SrAu6Al in P4/mmm / r2SCAN / volume 20.9 Å³/atom
KNbSiO5 in C2/c / r2SCAN / volume 13.1 Å³/atom
Cu6Au2Zn3 in #2 / r2SCAN / volume 13.6 Å³/atom
Ba3SrCa2Te6 in #12 / r2SCAN+rVV10 / volume 38.2 Å³/atom
C10H12N2 in #14 / r2SCAN+rVV10 / volume 8.3 Å³/atom; vs experiment: volume = 9.28 Å³/atom (298 K, diffraction)
CsKCl2F2 in I4mm / r2SCAN / volume 25.8 Å³/atom
LaYZnAl in F-43m / r2SCAN / volume 25.3 Å³/atom
La2YGe2 in #127 / r2SCAN / volume 28.1 Å³/atom